Simulation summary

A (110)-oriented surface of tetrataenite (NiFe) (14.0 Å film) was studied in PBEsol, where its work function equals 4.73 eV. Within PBE, a Pd2BC2(110) slab (space group I4/mmm, no. 139) (4.1 Å film) is found to have a surface energy of 0.89 J/m². As measured, undoped Sn2TiO4 (P42/mbc) has a band gap of 1.5 eV (powder, surface photovoltage spectroscopy). Within PBEsol, Bi substituting for Ti in Sn2TiO4 (space group P42/mbc) (1 in 4) is found to have a calculated widest gap near the Fermi level of 1.172 eV and a calculated gap between filled and empty levels of 0.000 eV. Within PBE, Sn5Si3 (space group P-43m, no. 215) is found to have a volume of 30.0 Å³ per atom. Within PET-OMat-S (machine-learned potential), SnGeTeSe (space group P1, no. 1) is found to have a transverse speed of sound in a polycrystal of 1.625 km/s and an elastic Debye temperature of 175.0 K. Within r2SCAN, a substitutional Pt impurity at the Ir site in IrCuAl4 (space group R-3m, no. 166) (1 in 4) is found to have a density of states within about 0.4 eV of the Fermi level of 0.351 states/eV per atom. A two-dimensional structure of In2SeS (space group R3m, no. 160) (2 layers) was studied in rVV10, where its cleavage energy equals 0.33 J/m². Within r2SCAN, neutral interstitial Bi in pyrite-type PtBi2 (space group Pa-3, no. 205) (24-atom cell, Bi-rich) (remark: doubtful: it includes the strain energy of another functional's geometry) is found to have a defect formation energy of 4.15 eV. La2YLuO6 (space group P3m1, no. 156) was studied in PBE, where its volume equals 14.9 Å³ per atom. A two-dimensional structure of InGaSSe (space group Cm, no. 8) (2 layers) was studied in PBE+D3(BJ), where its mean distance to the nearest neighbour equals 2.459 Å, its height between the outermost atoms equals 13.40 Å and its mean spacing of the layers equals 8.057 Å. Within r2SCAN, In3Ga2AlAs3N3 (space group P3m1, no. 156) is found to have a density of states within about 0.4 eV of the Fermi level of 0.099 states/eV per atom. Cd5SeTe4 (space group R3m, no. 160) was studied in PBE, where its mean electron mass equals 0.05 electron masses.